{"compound": "rhombohedral BiFeO3", "space_group": "R3c", "measured": "volume 12.46 Å³/atom (298 K, diffraction)", "method": "WC", "mean atomic volume [Å^3/atom]": 12.1}
{"compound": "Ag5CuSb2", "space_group": "Pmm2", "method": "PET-MAD-S 1.6 (machine-learned potential)", "lowest optical phonon frequency at Γ (imaginary shown as negative) [cm^-1]": 32.56}